First-principles data

When Ge3C (space group P-4m2) is calculated with PET-OMAD-S (machine-learned potential), the elastic stiffness c44 is 76.79 GPa, the Hill-averaged Poisson ratio is 0.268, the hardness (Vickers, empirical estimate) is 8.613 GPa, the longitudinal wave velocity of the polycrystalline aggregate is 5.627 km s⁻¹, the aggregate shear-wave velocity VS is 3.168 km s⁻¹ and the elastic Debye temperature θD is 409.8 K. When α-cristobalite GeO2 (space group P41212, tetragonal) (biaxial ε∥ = +1.2%, (001) plane) is calculated with DFT (LDA), the lowest zone-center optical phonon frequency (negative if imaginary) is 75.90 cm-1. We ran DFT (PBEsol) on NaAuSe (sodium gold selenide) (space group P4/nmm, tetragonal) and found that its volume is 20.9 Å³ per atom. We ran DFT (PBEsol) on W3MoO12 (space group I4mm) (+0.5% biaxial strain in the (001) plane) and found that its lattice constant a is 7.562 Å, its cell parameter along the c axis is 7.843 Å, its density is 6.216 g/cm3, its mean nearest-neighbor separation is 1.831 Å, its shortest bond length from W to its first coordination sphere is 1.756 Å and its longest W–X distance (X = first-shell neighbor) is 1.910 Å. We ran DFT (PBE) on intermetallic Li2PbSn (space group P4/mmm, tetragonal) and found that its volume is 21.6 Å³ per atom. When a two-dimensional crystal of MoW2S4Se2 (in-plane εxx = εyy = +4%) is calculated with DFT (PBEsol), the calculated VBM–CBM gap is 1.00 eV. Experimentally, BN (hexagonal, P63/mmc) at ambient pressure has a band gap of 6.4 eV (approximate). We ran GW (G₀W₀@PBE) on h-BN (space group P63/mmc) (at 2 GPa) and found that its calculated VBM–CBM gap is 4.78 eV. We ran DFT (r2SCAN) on RbLaS2 (rubidium lanthanum sulfide) (space group R-3m, rhombohedral) (biaxial ε∥ = +1.2%, (10-10) plane) and found that its lowest zone-center optical phonon frequency (negative if imaginary) is 64.80 cm-1, its relative permittivity εr (electronic contribution, averaged over directions) is 4.268 and its isotropically averaged refractive index n(λ → ∞) is 2.066. In experiments on Co (Fm-3m), the saturation moment per atom is 1.7 μB (fcc, approximate value). We ran DFT (LDA) on Co (space group Fm-3m) and found that its net spin moment is 1.61 μB per atom. We ran DFT (PBEsol) on RhNiAl2 (space group P4/mmm) and found that its volume is 12.6 Å³ per atom. We ran EAM (force field) on intermetallic WNiCuAl (space group P4mm, tetragonal) (remark: doubtful: it relaxed to a cell whose proportions differ from the given one's by over 8%) and found that its bulk modulus B0 is 131 GPa. When InAlN2 (space group Pna21) is calculated with DFT (r2SCAN), the energy difference ΔE with respect to the Cm phase is -72.57 meV atom⁻¹. When ordered Zr0.5Ti0.5O2 (space group Pc, monoclinic) (ε = +1.5% along [100], all other strain components zero) is calculated with DFT (PBE) (remark: doubtful), the hole effective mass (harmonic mean over directions) is 2.699 m₀. We ran PBE+D3 on ordered Ge0.25Si0.75O2 (space group P321, trigonal) (ordered P321 structure with 50% unlike-atom pairs) (remark: doubtful: it includes the strain energy of another functional's geometry) and found that its E_f is -2.34 eV atom⁻¹. When ordered Ru2Si0.5Ge0.5 (space group P-6m2, hexagonal) is calculated with DFT (PBEsol), the near-Fermi-level density of states (DOS, window half-width ≈ 0.2 eV) is 1.322 states/eV per atom, the spin polarization near EF is -22.12 % and the largest local magnetic moment (spin contribution) is 0.427 Bohr magnetons. We ran SCAN on IrNiSi (space group F-43m) and found that its calculated VBM–CBM gap is 0.00 eV. In experiments on AlN (P63mc), the volume is 10.43 Å³/atom (diffraction). We ran DFT (LDA) on AlN (aluminum nitride) and found that its volume is 10.2 Å³ per atom. Experiment gives PbSe (Fm-3m) a volume of 28.67 Å³/atom (298 K, diffraction). We ran DFT (PBE) on rock-salt PbSe (space group Fm-3m) and found that its volume is 30.1 Å³ per atom. When Fe (Fm-3m) is measured, the ordered moment is 0.7 μB (γ, for Fe, neutron diffraction). We ran DFT (r2SCAN) on fcc Fe (remark: not the ground state) and found that its electronic density of states at the Fermi level N(EF) is 0.760 states/eV per atom, its mean carrier speed at the Fermi energy is 4.624 10⁵ m/s, its spin polarization near EF is -66.15 % and its largest local magnetic moment (spin contribution) is 2.923 Bohr magnetons. When BaZr0.5Ti0.5O3 (alloy, Pm-3m) is measured, the band gap is 3.3 eV (diffuse reflectance). When ordered BaZr0.5Ti0.5O3 (space group P4/mmm, tetragonal) is calculated with DFT (r2SCAN), the calculated VBM–CBM gap is 2.19 eV. When ScB3O6 (space group C2, monoclinic) is calculated with DFT (PBEsol), the calculated VBM–CBM gap is 4.19 eV. We ran MACE-MPA-0 (machine-learned potential) on Bi4O4TeSe (space group Cmmm, orthorhombic) and found that its E_f is -1.06 eV atom⁻¹. We ran DFT (PBEsol) on ordered Ge0.5Si0.5O2 (space group C2221, orthorhombic) (ε = +2% along [001], all other strain components zero) and found that its calculated minimum direct band gap is 4.351 eV. We ran PBE+U on CrSn9O20 (chromium tin oxide) (space group C2/m, monoclinic) and found that its net spin moment is 0.07 μB per atom. When TiNbN2 (titanium niobium nitride) (space group P-6m2, hexagonal) is calculated with DFT (PBE), the E_f is -1.28 eV atom⁻¹. Measurements on TiCaO3 (I4/mcm) find a volume of 11.76 Å³/atom (298 K, diffraction). When tetragonal TiCaO3 (space group I4/mcm, tetragonal) is calculated with DFT (PBE), the volume is 11.5 Å³ per atom. We ran DFT (LDA) on In2SbI (space group P63mc, hexagonal) and found that its electron band mass is 0.38 m₀. When ordered CdS0.5Se0.5 (space group P3m1, trigonal) is calculated with PET-OMat-S (machine-learned potential), the elastic stiffness c44 is 14.30 GPa, the Hill-averaged Poisson ratio is 0.351, the longitudinal wave velocity of the polycrystalline aggregate is 3.751 km s⁻¹, the aggregate shear-wave velocity VS is 1.798 km s⁻¹ and the elastic Debye temperature θD is 198.2 K. When Sn4Pb9Si3 (tin lead silicide) (space group P3m1, trigonal) is calculated with DFT (PBE), the near-Fermi-level density of states (DOS, window half-width ≈ 0.4 eV) is 0.328 states/eV per atom. We ran PBE+U on Cs2InFeF6 (cesium indium iron fluoride) (space group Fm-3m, cubic) and found that its lattice constant a is 9.311 Å. When RuWO5 (ruthenium tungsten oxide) (space group Amm2, orthorhombic) is calculated with DFT (r2SCAN) (remark: doubtful: it includes the strain energy of another functional's geometry), the E_f is -1.69 eV atom⁻¹. We ran DFT (PBEsol) on Mn2CoNiP2 (manganese cobalt nickel phosphide) (space group Pmn21, orthorhombic) (biaxial ε∥ = +1.5%, (001) plane) and found that its net spin moment is 0.86 μB per atom.